First-principles data

Crystal  Symmetry  Case  Theory  Remark  Result  experiment
WTiRu2O8  P2/m  uniaxially strained by -1.5% along [001]  PBEsol  -  near-Fermi-level density of states (DOS, window half-width ≈ 0.4 eV) 0.524 states/eV per atom; strain energy E_s 0.995 meV per atom; uniaxial stress (+ tensile, − compressive) -1.806 GPa  -
LiScN2Br2  P2_1/c  in the LiScN2Cl2 lattice  PBE  -  near-Fermi-level density of states (DOS, window half-width ≈ 0.4 eV) 0.361 states/eV per atom  -
LiBS2  P3m1  uniaxially strained by -2% along [0001]  SevenNet-l3i5 (machine-learned potential)  -  V/N 14.8 Å3/atom  -
AlGa5N6  Cm  -  PBE  -  directionally averaged hole effective mass (harmonic mean) 0.452 mₑ  -
ZrMoGeSi3  Amm2  -  PBE  -  V/N 15.6 Å3/atom  -
Li2BiNbO6  Amm2  -1.5% uniaxial strain along [010]  PBE  -  distance from niobium to the furthest atom in its first coordination sphere 2.004 Å; strain averaged over the two transverse directions 0.466 %  -
Ba2FeWO6  Fm-3m  -  PBEsol  -  near-Fermi-level density of states (DOS, window half-width ≈ 0.2 eV) 0.224 states/eV per atom; spin polarization around the Fermi energy -100 %; Hill shear modulus 74.32 GPa; Young's modulus (Voigt–Reuss–Hill average) 191.8 GPa; elastic stiffness c11 229.9 GPa; elastic stiffness c12 113.9 GPa  -
ZrNbN2  P-6m2  uniaxially strained by +1.2% along [11-20]  PET-OMat-S (machine-learned potential)  -  V/N 11.5 Å3/atom  -
VSnS4  P3m1  -  PBE+D3(BJ)  -  lattice constant a 3.471 Å; c 11.41 Å; theoretical density 4.155 g/cm3; average nearest-neighbor distance ⟨d_NN⟩ 2.469 Å; minimum first-shell distance around S 2.405 Å; distance from sulfur to the furthest atom in its first coordination sphere 2.532 Å  -
GaAlAsBi  Pmm2  -  PBE  -  lattice constant a 4.294 Å; cell parameter along the b axis 4.306 Å; c 6.108 Å; theoretical density 5.597 g/cm3; average nearest-neighbor distance ⟨d_NN⟩ 2.593 Å; minimum first-shell distance around As 2.540 Å  -
perovskite TlMnF3  -  in the KMnF3 lattice  MACE-MPA-0 (machine-learned potential)  -  bulk elastic modulus 70 GPa  -
cubic perovskite SrNbO3  Pm-3m  -  r²SCAN  doubtful  near-Fermi-level density of states (DOS, window half-width ≈ 0.2 eV) 0.232 states/eV per atom  -
ordered BaZr0.5Ti0.5O3  P4/mmm  biaxially strained by +2% in the (001) plane  PBEsol  -  theoretical bandgap energy 2.06 eV  unstrained BaZr0.5Ti0.5O3 (alloy, Pm-3m): band gap = 3.3 eV (diffuse reflectance)
half-Heusler ScNiBi  F-43m  -  LDA  without LO-TO splitting  highest-frequency Γ mode without LO–TO splitting 228 cm⁻¹  -
Cd6HgTe7  R3m  uniaxially strained by +1.5% along [0001]  PET-OMat-S (machine-learned potential)  -  V/N 36.7 Å3/atom  -
ordered GaTe0.25Se0.5S0.25  P3m1  ordered P3m1 structure with 12% unlike-atom pairs  PET-OMAD-S+D3(BJ) (machine-learned potential)  -  E − E(P3m1 order, 25% unlike pairs) 0.007 meV per atom  -
InGaP2  P3m1  +2% uniaxial strain along [0001]  r²SCAN  -  theoretical minimum vertical band gap 0.948 eV  unstrained Ga0.5In0.5P (alloy, F-43m): band gap = 1.92 eV (298 K, totally disordered alloy, near 1:1 Ga:In)
rock-salt AgF  -  -  LDA  -  average Fermi velocity 2.242 10⁵ m/s  -
LiGaO2  P3m1  -  PBE  doubtful  average high-frequency dielectric constant 3.826; static refractive index n(0) averaged over directions 1.956  LiGaO2 (Pna21): electronic permittivity = 2.9 (along b, spectroscopic ellipsometry), refractive index = 1.7343 (single crystal, at 600 nm, least principal value)
WMo2  Fmmm  in the NbMo2 lattice  PET-MAD-S 1.6 (machine-learned potential)  -  Hill shear modulus 100.5 GPa; Young's modulus (Voigt–Reuss–Hill average) 258.3 GPa; Hill-averaged Poisson ratio 0.284; longitudinal sound speed in the polycrystalline material 5.138 km/s; polycrystalline transverse sound velocity 2.820 km/s; Debye temperature from elastic constants 368.0 K  -
hexagonal perovskite RbNiCl3  -  uniaxially strained by -1% along [0001]  r²SCAN  -  strain averaged over the two transverse directions 0.183 %  -
InAl5Sb6  C222  +1.2% uniaxial strain along [100]  PBE  -  theoretical minimum vertical band gap 1.157 eV  -
NaCaAsO4  Pnma  -  SevenNet-0 (machine-learned potential)  -  V/N 14.9 Å3/atom  volume = 14.32 Å³/atom (173 K, diffraction)
Zn2InAlO5  P6_3/mmc  -  SevenNet-l3i5 (machine-learned potential)  -  elastic stiffness c44 47.43 GPa; Hill-averaged Poisson ratio 0.347; longitudinal sound speed in the polycrystalline material 6.393 km/s; polycrystalline transverse sound velocity 3.091 km/s; Debye temperature from elastic constants 453.7 K  -
ordered Zr0.5Ti0.5O2  Pmn2_1  -1.5% biaxial strain in (001), no Poisson relaxation  PET-OMat-S (machine-learned potential)  -  strain energy E_s 7.949 meV per atom; ⟨σ_∥⟩ (tension positive) -7.421 GPa  -
Al4SbPAs2  Pm  -3% biaxial strain in the (001) plane  PET-OMat-S (machine-learned potential)  -  strain energy E_s 20.32 meV per atom; ⟨σ_∥⟩ (tension positive) -4.629 GPa  -
Sn4S5Se3  P3m1  +3% biaxial strain in the (0001) plane  GLLB-SC  -  conduction-band effective mass 0.37 mₑ  -
CdCr2Se4 spinel  -  -  r²SCAN  -  largest atomic spin magnetic moment 2.896 Bohr magnetons  -
rhombohedral KNbO3  -  uniaxially strained by -2% along [0001]  PBEsol  -  theoretical bandgap energy 2.23 eV  -
CSi5N8  I-4  -  PBE  doubtful: it includes the strain energy of another functional's geometry  enthalpy of formation -0.52 eV per atom  -
Co  Fm-3m  -  PBEsol  -  V/N 10.4 Å3/atom  volume = 11.17 Å³/atom (diffraction)
TiNbMoSi6  P2  -  LDA  -  near-Fermi-level density of states (DOS, window half-width ≈ 0.2 eV) 0.338 states/eV per atom  -